Calculations on Cu2LiSbS4(112) surface (I-4) with r2SCAN+rVV10 (remark: may be polar) yield a surface energy per unit area of 0.55 J/m2.
With r²SCAN, we obtain for V_In^{0} in Nb3HfIn3Ba5O18 (C2/m) a change in total supercell magnetisation on introducing a vacancy of 1 μ_B.
Calculations on Co3HfB2 (P6/mmm) with r²SCAN yield a volume per atom of 10.0 Å^3/atom. Experiment gives it a volume of 10.27 Å³/atom (diffraction).
Calculations on HfMo2N4 (Pnnm) with r²SCAN yield a mass density of 8.99 g/cc, an energy relative to competing phases of -98 meV atom⁻¹, an E_coh of 6.35 eV atom⁻¹ and an electronic DOS g(EF) of 0.01 per eV per atom.
Calculations on Ta4Tl2O11 (C2/c) with HSE06 yield a calculated band gap with SOC of 3.10 eV and an energy relative to competing phases of 26 meV atom⁻¹.
With r²SCAN, we obtain for CrNa2Ge8Te11(130) surface (P1) a surface energy per unit area of 0.20 J/m2.
Calculations on Sn4ZrGaInO13 (C2/m) with HSE06 yield a calculated smallest direct band-gap energy Eg,dir of 3.35 eV and a mass density of 6.35 g/cc.
Calculations on Bi2SeS2 (P21/m) with r2SCAN+D4 yield a formation energy per atom of -0.42 eV atom⁻¹.
With r²SCAN, we obtain for Ir3YLa5 (Cm) a mass density of 8.12 g/cc, an energy relative to competing phases of 19 meV atom⁻¹, an E_coh of 5.69 eV atom⁻¹ and an electronic DOS g(EF) of 0.83 per eV per atom.
With PBE0, we obtain for V2Ni6O9 (P-31m) a formation energy per atom of -1.84 eV atom⁻¹.
With HSE06, we obtain for Cd3MgTe4 (R3m) a calculated smallest direct band-gap energy Eg,dir of 1.79 eV.
With HSE06, we obtain for TaZn2N3 (Imm2) a calculated bandgap energy of 3.24 eV. Experiment gives TaZn2N3 (alloy, P63mc) a band gap of 2.4 eV (film, UV-Vis absorption).